At the r2SCAN level, InB5P3As3 (Cm) shows a formation energy from the elements of -0.1 eV per atom.
According to HSE06, MnCu14Sn (P4/mmm) has a net magnetic moment μ of 0.3 μ_B/atom.
At the AM05 level, TiGe2SiO8 (Cmmm) shows a directionally averaged hole effective mass (harmonic mean) of 1.550 m₀.
At the PBEsol+U+D3(BJ) level, tetragonal YSc2ZnN (P4/mmm) shows a V/N of 17 Å³/atom.
At the Hartree-Fock level, NaAu3ZrTe4 (Imm2) (remark: doubtful: it includes the strain energy of another functional's geometry) shows an energy relative to the ordered P-43m structure of 83.87 meV atom⁻¹.
At the r2SCAN level, rhombohedral Zn3Ga2Se6 (R3) ((10-10) biaxial strain, ε∥ = +2%, ε⊥ = 0) shows a mean NN distance of 2.424 Å, a shortest center-to-vertex distance in the Ga coordination polyhedron of 2.431 Å and a maximum distance from Ga to its first-shell neighbors of 2.474 Å.
According to r2SCAN, orthorhombic BaNb2O6 (Pmma) (+2.4% (001) biaxial strain) (remark: doubtful) has a directionally averaged hole effective mass (harmonic mean) of 2.851 m₀.
At the PBEsol level, Co8Ag (I4/mmm) shows a near-Fermi-level density of states (DOS, window half-width ≈ 0.2 eV) of 1.177 states/eV per atom, a spin polarization near the Fermi level of -73.60 % and a maximum spin magnetic moment on a single atom of 1.767 μB.
According to r²SCAN+D3(BJ), monoclinic HfSn3S4Se2Te2 (Cm) (-0.8% (001) biaxial strain) has a V/N of 26 Å³/atom.
At the r2SCAN level, orthorhombic Fe5Si (Cmmm) (remark: doubtful: it includes the strain energy of another functional's geometry) shows a formation energy from the elements of -0.1 eV per atom.
According to r2SCAN, tetragonal Ir7GeSi6 (P4/mmm) (remark: doubtful: it includes the strain energy of another functional's geometry) has a formation energy from the elements of -0.3 eV per atom.
According to r²SCAN+D3(BJ), C6Br3Cl3 (C2/c) has a formation energy from the elements of -0.1 eV per atom.
At the HSE06 level, Al7P4Sb3 (R3) (-1% biaxial strain in the (11-20) plane) shows a V/N of 24 Å³/atom.
At the BEEF-vdW level, RuBi2AlO6 (R-3) shows a formation energy from the elements of -1.5 eV per atom.
According to HSE06, Al2Se3 (I41md) has a bulk modulus K of 28 GPa.
At the LAK level, Ag4CuAuBi2Te8 (I-4m2) shows a near-Fermi-level density of states (DOS, window half-width ≈ 0.4 eV) of 0.564 states/eV per atom.
According to r2SCAN, Co4PdPt3 (Cm) (+1.5% shear strain between [100] and [010]) has a near-Fermi-level density of states (DOS, window half-width ≈ 0.2 eV) of 0.699 states/eV per atom, a spin polarization near the Fermi level of -65.78 % and a maximum spin magnetic moment on a single atom of 2.138 μB.
According to r²SCAN+rVV10, β-Si3N4 (P6_3/m) (-2.4% [0001] uniaxial strain) (remark: doubtful) has a me* of 0.68 m₀. In experiments on Si3N4 (amorphous), the electron mass is 0.5 m_e (film, approximate value).
At the r2SCAN level, tetragonal Li2SrGeSe4 (I-42m) (pressure: 2 GPa) shows a threshold energy for strong absorption (10 per micrometer) of 3.261 eV, a reflectivity at 589 nm of 20.14 %, a 589 nm refractive index of 2.628, a 589 nm extinction coefficient of 0.006, a 193 nm refractive index of 2.075 and a 193 nm extinction coefficient of 1.944.
At the PBEsol level, tetragonal BaLuCuNiO5 (P4mm) shows a reflectivity at 589 nm of 44.20 %, a 589 nm refractive index of 1.399, a 589 nm extinction coefficient of 2.067, a 193 nm refractive index of 2.156 and a 193 nm extinction coefficient of 0.685.
According to SCAN+rVV10, tetragonal NaBaAgSnS4 (I-4) has a formation energy from the elements of -1.2 eV per atom.
According to HSE06, B2 FeAl (+1% [110] uniaxial strain) has a calculated E_gap of 0.0 eV. In the lab, unstrained FeAl (Pm-3m) shows a band gap of 0 eV (metallic, no gap).
At the r2SCAN level, hexagonal ordered TiP0.5Sb0.5 (P6_3/mmc) (-2% [11-20] uniaxial strain) shows a c-axis length of 12.65 Å, a mass density of 5.771 g/cm^3, a mean NN distance of 2.531 Å, a shortest center-to-vertex distance in the Sb coordination polyhedron of 2.809 Å, a maximum distance from Sb to its first-shell neighbors of 2.822 Å and a ⟨ε⊥⟩ of 0.567 %.
According to vdW-DF-cx, rhombohedral Sr2TeBr2 (R-3m) has a V/N of 35 Å³/atom.